| compound | symmetry | functional | result | measured |
|---|---|---|---|---|
| K2RaSnTe4 (potassium radium tin telluride) | #121 | r2SCAN+SOC | SO split-off energy 0.43 eV; spin splitting ΔEVB 1 meV; VB spin-splitting coefficient α 0.07 eV Å; conduction-electron spin splitting 0.00 meV | - |
| Y-Pt-In compound Y6Pt2In | #71 | r2SCAN | average interband dielectric loss factor ε″ over the 800–2500 nm band 37 | - |
| LaPtI (lanthanum platinum iodide) | #164 | r2SCAN+rVV10 | electron DOS effective mass 7.7 m₀; effective density of states in the conduction band at 300 K 5.4e+20 cm^-3; energy difference between the first and second conduction bands 0.05 eV; effective mass (holes) 1.1 m₀; valence-band density-of-states effective mass 1.4 m₀; Nv at 300 K 4.2e+19 cm^-3 | - |
| Ba3WO6 | P-1 | r2SCAN | electron mass 22° off the [110] direction 0.70 m₀; electron mass 18° off the [1−10] direction 0.99 m₀; effective electron mass at 5° to the c direction 1.6 m₀ | - |
| YSc3Te2 (yttrium scandium telluride) | #12 | r2SCAN+rVV10 | magnetic moment per atom 0.2 μB/atom | - |
| Ni3Co2Se8 (nickel cobalt selenide) | #12 | r2SCAN | Ni 3d contribution to N(EF) in states per eV per Ni atom 0.59; Co 3d contribution to N(EF) in states per eV per Co atom 0.34; Se 4p contribution to N(EF) in states per eV per Se atom 0.35 | - |
| Y-Ru-Rh compound Y2RuRh | #123 | r2SCAN | lightness (L*) 73; a* coordinate in CIELAB color space 2; colour coordinate b* 8; C* (CIELAB color) 9 | - |
| HoS6Sb2Tl3 | #12 | r2SCAN+rVV10 | volume per atom 25 Å^3/atom | - |
| C8H10ClN3O2 | #2 | r2SCAN+rVV10 | electron band mass 5.40 m₀ | - |
| Ca-Rh-Bi compound Ca4RhBi | #15 | r2SCAN | dNN(Ca–Rh) 2.89 angstrom; dNN(Ca–Bi) 3.31 angstrom | - |
| Ca-Pd-Pt-Al compound CaPdPtAl2 | #129 | r2SCAN | average QTAIM charge of Ca 1.45 e; average QTAIM charge of Pd -1.69 e; average QTAIM charge of Pt -3.27 e; average QTAIM charge of Al 1.76 e | - |
| Cs2CuPdO4 | Amm2 | r2SCAN+U | Cu 3d contribution to N(EF) in states per eV per Cu atom 0.12; Pd 4d contribution to N(EF) in states per eV per Pd atom 2.00; O 2p contribution to N(EF) in states per eV per O atom 0.76 | - |
| V3Te4 (vanadium telluride) | #12 | r2SCAN | reflectivity at 450 nm 37 %; reflectivity at 550 nm 35 %; reflectivity at 633 nm 33 %; reflectivity at 650 nm 33 % | - |
| Zr2Ru6C | Fm-3m | r2SCAN | reflectance dip wavelength 500 nm; reflectance at the dip 44 % | - |
| U3Pd20Si6 | Fm-3m | r2SCAN | maximum local spin magnetic moment μ_spin within a sphere 2.34 μB | ordered moment 1.83 μB (for U, on the 8c site, which has the larger moment, at 6 K, by neutron diffraction, on a single crystal) |
| Ti6NiP2 | P-62m | r2SCAN | dNN(Ti–Ni) 2.40 angstrom; dNN(Ti–P) 2.57 angstrom | - |
| Ti-Ir-Al compound TiIr5Al4 | #123 | r2SCAN | Drude plasma energy ħΩ_p 4.64 eV; √⟨v_F²⟩ 7.29 ×10⁵ m/s; ρ0λ product 19.1 ×10⁻¹⁶ Ω m²; ħω_p,min 4.33 eV; highest plasma frequency ωp in any direction 4.79 eV; ρ × λ (best axis) 18.4 ×10⁻¹⁶ Ω m² | - |
| NiMn2Se4 | Fd-3m | r2SCAN | E_form -0.7 eV/atom | - |
| GaHTe | #8 | r2SCAN+rVV10 | computed bandgap energy 1.6 eV | - |
| Mo-Cr-Ga compound Mo3Cr3Ga2 | #155 | r2SCAN | volume per atom 14 Å^3/atom | - |
| Rh-Cu-Ga compound Rh6CuGa5 | #65 | r2SCAN | Cu-site Vzz -0.20 ×10²¹ V/m²; (Vxx − Vyy)/Vzz at the Cu site 0.81; Cu quadrupolar coupling magnitude 1.08 MHz; position of the highest-frequency peak in the copper NQR spectrum 0.599 MHz | - |
| Mg-Ag-Al compound MgAgAl3 | #2 | r2SCAN | lightness (L*) 92; a* coordinate in CIELAB color space 0.00; colour coordinate b* -1; C* (CIELAB color) 1 | - |
| Ho-Ni-Al compound HoNiAl | #189 | r2SCAN | Ho 5d contribution to N(EF) in states per eV per Ho atom 0.84; Ni 3d contribution to N(EF) in states per eV per Ni atom 0.50; Al 3p contribution to N(EF) in states per eV per Al atom 0.66 | - |
| Rb3LaF7 (rubidium lanthanum fluoride) | #8 | r2SCAN | volume per atom 22 Å^3/atom | - |
| KAlPo2 | I4/mcm | r2SCAN+rVV10 | dNN(Al–Po) 2.75 angstrom; shortest K–K distance 3.56 angstrom | - |
| Rb4Nd3SmSe8 | R-3m | r2SCAN+rVV10 shifted to the HSE06 gap | static index of refraction (electronic only) 2.28; high-frequency dielectric constant 5.20; 589 nm refractive index 2.44; static electronic birefringence 0.124; birefringence at 589 nm 0.175; optical absorption edge at 1 μm⁻¹ (direct transitions only) 3.19 eV | - |
| Cu2(NO3)4·5H2O | #15 | r2SCAN+U+rVV10 | volume per atom 9 Å^3/atom | - |
| Sc-Zr-Cu compound ScZrCu | #12 | r2SCAN | μ_0M_s 0.10 T; spin polarization at EF -2 % | - |
| Mg-In-Sn compound Mg6In12Sn | #166 | r2SCAN | density of states at the Fermi level with spin-orbit coupling 0.45 per eV per atom | - |
| Li2Cu2HfTe4 | C2/m | r2SCAN+rVV10 | reflectance dip wavelength 420 nm; reflectance at the dip 28 % | - |
| Br2ClLa | #11 | r2SCAN+rVV10 | B/G 1.96; longitudinal wave speed cL 3.52 km/s; transverse speed of sound 1.94 km/s; average sound velocity 2.16 km/s; TD 209 K; minimum lattice contribution to the thermal conductivity 0.43 W m⁻¹ K⁻¹ | - |
| Sr2AgBr5 (strontium silver bromide) | #15 | r2SCAN+rVV10 | E_form -1.9 eV/atom | - |